Calculated properties

[DFT (PBEsol)] tetragonal GeScZn2 (space group P4/mmm): electrical resistivity at 300 K = 10 μΩ cm
[SevenNet-l3i5 (machine-learned potential)] tetragonal La2MgY (space group P4mm): average volume per atom = 32 Å^3/atom
[HSE06 hybrid DFT] cubic NbTi (space group Fd-3m): calculated bandgap energy = 0.0 eV
[r2SCAN meta-GGA] monoclinic CuNbO3 (space group C2/m), +1% biaxial strain parallel to (001): elastic strain energy = 0.860 meV atom⁻¹, average of the two in-plane principal stresses (tension taken as positive) = 0.993 GPa
[PET-OMAD-S (machine-learned potential)] KNa2YCl6 (space group R3): B_0 = 19 GPa
[RPA@r2SCAN] Sb2S2Te (space group R3m): E_f = -0.2 eV per atom
[HISS] monoclinic MgNZr2 (space group C2/m) (remark: doubtful): DOS within ~0.4 eV of E_F = 0.395 states/eV per atom
[CAM-B3LYP] InGa3N4 (space group R3m): calculated bandgap energy = 4.8 eV [experiment: InGa3N4 (alloy, P63mc): band gap 2.55 eV (film, 105 nm, 295 K, optical transmission)]
[r2SCAN meta-GGA] monoclinic F2Ge4KMg2NaO10 (space group C2/m): E_f = -2.3 eV per atom
[SOGGA] rhombohedral HNbS2 (space group R3m): m_h* (harmonic average over directions) = 0.927 m₀
[DFT (PBEsol)] monoclinic Ag10InSn (space group C2/m), +3% biaxial strain parallel to (001): DOS within ~0.4 eV of E_F = 0.263 states/eV per atom, average of the two in-plane principal stresses (tension taken as positive) = 1.279 GPa
[PBEsol+DMFT] trigonal HfInMoN (space group P-3m1): largest long-lived d-shell local moment in the paramagnetic state = 0.175 Bohr magnetons, maximum equal-time d-shell moment = 1.770 Bohr magnetons, mass enhancement m*/m = 1.095